DFT results

At the PBEsol level, trigonal AlB2P3 (P3m1, trigonal) (at p = 12 GPa) shows a calculated energy band gap of 0.0 eV. According to PBEsol, tetragonal BaPtZn2Ge (I4mm, tetragonal) has a bulk resistivity at room temperature of 26 μΩ-cm. According to LDA, delafossite CuGaO2 (R-3m, rhombohedral) (-0.8% uniaxial strain parallel to [0001]) (remark: without LO-TO splitting) has a highest-frequency Γ mode without LO–TO splitting of 745 cm⁻¹. As measured, unstrained CuGaO2 (rhombohedral delafossite, R-3m) has a highest zone-centre phonon of 729 cm⁻¹ (Raman spectroscopy). According to HSE06, triclinic RbCdBiBr3Cl3 (P1, triclinic) has a frequency of the lowest Γ-point optical mode (negative values denote imaginary frequencies) of 29.32 cm⁻¹.